Simulation summary

Crystal	Symmetry	System	Functional	Remark	Conduction-band effective mass [mₑ]	expt.
CuBS2	P21	-0.75% uniaxial deformation along [001]	mBJ	doubtful	1.87	-
ZrVSi2O7	C2	spins ferromagnetic	r²SCAN	-	2.13	-
SiF4	C2/c	-	LDA	-	0.63	-
LuScH4F2	I4/mmm	-	r²SCAN	-	0.85	-
C5FeO5	C2/c	at a pressure of 0.5 GPa	r2SCAN+rVV10	-	3.60	-
C12H12N2Te2	P-1	-	r2SCAN+rVV10	doubtful: the cell may not be fully relaxed	1.19	-
ordered Ga0.625Al0.375Te0.375Se0.625	P3m1	at a pressure of 1 GPa	MVS	-	0.58	-
SnC2O4	C2/c	-1.5% equibiaxial strain in (001), other strain components zero	rev-vdW-DF2	doubtful	4.03	-
hexagonal LiO	P63/mmc	-4.5% biaxial strain in the (10-10) plane, other dimensions held	r²SCAN	-	1.01	-
C3H9In	P42/n	at a pressure of 1.5 GPa	mTASK	-	1.32	-
TiSeO	P31	-	HSE	-	1.42	-
C4Br6	R-3m	at a pressure of 4.5 GPa	HSE06+D3	-	0.97	-
ordered Mg0.25Cd0.5Hg0.25S	I-42m	uniaxial [100] strain of +1.6%, laterally clamped	r²SCAN	-	0.18	-
RbCdInCl6	P312	-	optPBE-vdW	-	0.63	-
Mn3MoO6	R-3	-	r2SCAN+rVV10	doubtful: the gap is so narrow that the bands may be inverted	0.76	-
SrCu2SiS4	I-42m	-	GGA-PBEsol	doubtful	0.49	-
LaNaSeSO8	P3m1	at the lattice parameters of LaAgSeSO8	r²SCAN	doubtful	1.00	-
zincblende CdSe	-	+0.8% equibiaxial strain in (110)	HSE12s	-	0.12	CdSe (F-43m): electron mass = 0.119 m_e (film, doped, 10.5 nm, 4.2 K, cyclotron resonance)
Pb2AlBiO6	I4/m	-	OFR2	-	1.37	-
SrPtO3	P6322	on the lattice of CaPtO3	r²SCAN	doubtful	1.89	-
BaAg2SiO3Se	Cmm2	-1% equibiaxial strain in (100)	r²SCAN	-	0.34	-
CuAgSb2Se4	Pmn21	-	r²SCAN	-	0.27	-
PCl2	P-1	-	optB86b-vdW	-	1.23	-
PbCd3S4	Pm	+2.25% equibiaxial strain in (001)	GGA-PBEsol	-	0.29	-
ordered SrSe0.4S0.4Te0.2	Immm	-	LDA	doubtful	0.40	-
CS2	Cmce	at 3 GPa	rVV10	doubtful	0.96	-
C6H21AlN3P	Cc	-	rVV10	doubtful	4.87	-
WO3	Pbcn	-	HSE	-	0.40	WO3 (P21/c): electron mass = 0.9 m_e (298 K, approximate value)
HgB2GeO6	R-3	-0.75% equibiaxial strain in (11-20)	GGA-PBEsol	-	0.47	-
Ga3Al3Sb2PAs3	Cm	-3% uniaxial deformation along [100]	GGA-PBEsol	-	0.23	-
InSbS3	P3m1	-	r2SCAN+D3(BJ)	-	0.26	-
BaPdS2	Cmcm	-1% equibiaxial strain in (001)	HSE	-	0.51	-